Formula, Space group, Case, Theory, Computed smallest direct gap [eV], lab value
GaS, R-3m, "sheet, 2 layers", PBEsol+D3(BJ), 2.170, "GaS (3-layer polytype, R-3m): band gap = 2.55 eV (film, room-temperature photoluminescence)"
Sb2SeTe2, Cm, "(010) slab, d_slab = 8.4 Å", PBE, 1.030, "bulk Sb2SeTe2 (R-3m): band gap = 0.34 eV (296 K, optical transmission)"
GaAl2SbAs2, I-4m2, "(100) slab, d_slab = 4.2 Å", HSE06@PBE, 1.875, -
rhombohedral Al4C3, R-3m, "(11-20) surface, 5.0 Å film", LDA, 0.381, -
anatase-type ZrO2, I41/amd, -, HSE06@PBE, 6.129, "ZrO2 (monoclinic, P21/c): smallest direct gap = 5.3 eV (electron energy loss spectroscopy)"
2H-WTe2, P63/mmc, "sheet, 1 layer", r2SCAN, 1.205, -
MgZnI4, P2/m, "ultrathin sheet, 2-layer slab", HSE06@PBE, 3.188, -
altaite (PbTe), -, "(001) slab, d_slab = 9.7 Å", HSEsol, 1.171, "bulk PbTe (rocksalt, Fm-3m): smallest direct gap = 0.32 eV (300 K)"
4H diamond (C), P63/mmc, -, HSEsol, 6.659, "C (diamond, Fd-3m): smallest direct gap = 7.4 eV (300 K)"
alpha-PbO2-type TiO2, -, -, HSE06, 4.177, "TiO2 (anatase, I41/amd): smallest direct gap = 3.98 eV (experiment quoted from earlier work)"
gamma-GaSe, R3m, "ultrathin sheet, 3-layer slab", LDA, 1.088, "GaSe (R3m): band gap = 2.3 eV (film, doped, 3 layers, 77 K, Scanning tunnelling spectroscopy)"
Si, -, "(110) slab, 13.6 Å film with H-terminated surfaces", HSE06, 1.586, "bulk Si (Fd-3m): smallest direct gap = 3.38 eV (298 K, approximate, transition at zone centre, electromodulation reflectance)"
rock-salt NaBr, -, "(110) slab, d_slab = 12.5 Å", r2SCAN, 4.480, bulk NaBr (Fm-3m): band gap = 7.1 eV
α-MoO3, -, "ultrathin sheet, 2-layer slab", LDA, 2.307, "MoO3 (orthorhombic alpha-MoO3, Pnma): smallest direct gap = 3.2 eV (nanostructure, diffuse reflectance spectroscopy)"
ScAlPAs, Pmn21, "(100) surface, 6.1 Å film", PBEsol, 0.880, -
MgZn2O3, P3m1, "(11-20) slab, d_slab = 9.6 Å", HSE06@PBE, 3.458, "MgZn2O3 (alloy, P63mc): band gap = 3.99 eV (film, optical transmission)"
layered hexagonal AlN, -, "(0001) slab, d_slab = 10.4 Å", HSE06@PBE, 4.575, "AlN (F-43m): smallest direct gap = 5.93 eV (film, spectroscopic ellipsometry)"
BeZn2SSe2, P3m1, "(11-20) slab, d_slab = 5.7 Å", HSE06, 3.289, -
Ga2PAs, C2/m, -, HSE06@PBE, 1.319, "GaP0.5As0.5 (alloy, F-43m): smallest direct gap = 2.04 eV (polycrystal, 1e+17 carriers per cm³, 300 K, electroreflectance)"
HfTiS4, Cmmm, "(010) slab, d_slab = 8.4 Å", r2SCAN, 0.712, -
CdZnSSe, P3m1, "(11-20) slab, d_slab = 6.2 Å", GLLB-SC, 3.659, "Cd0.5Zn0.5S0.5Se0.5 (wurtzite, P63mc): band gap = 2.43 eV (film, 300 K, optical transmission)"
beta-Si3N4, -, -, HSE06@PBE, 6.034, "Si3N4 (cubic spinel, Fd-3m): band gap = 4.8 eV (powder, soft X-ray absorption and emission spectroscopy)"
SnSi, Pmma, "(100) surface, 10.5 Å film, hydrogen-capped", TPSS, 1.053, -
PbSi3C4, P3m1, "(11-20) slab, d_slab = 6.5 Å", PBEsol, 0.478, -
WMoS4, C2/m, "ultrathin sheet, layer number N = 1", HSE06, 2.385, "bulk WMoS4 (alloy, P63/mmc): smallest direct gap = 1.92 eV (80 K, reflectance)"
HfSnS4, Pc, -, PBE0@PBE, 1.689, -
Mo2Te3S, Cm, "sheet, 1 layer", LDA, 1.151, -
W2S3Se, Cm, "ultrathin sheet, 3-layer slab", rev-vdW-DF2, 1.177, -
KAgSb2S4, C2, -, r²SCANh, 1.708, -
GeSiO4, P2/c, "(001) surface, 4.7 Å film", PBE, 3.574, -
corundum-type In2S3, -, "(0001) slab, d_slab = 8.8 Å", PBEsol, 1.795, "bulk In2S3 (β, I41/amd): smallest direct gap = 2.03 eV (300 K, optical)"
beta-Sn3N4, P63/m, "(0001) slab, d_slab = 8.6 Å", HSE06, 1.047, "bulk Sn3N4 (γ, spinel, Fd-3m): band gap = 1.55 eV"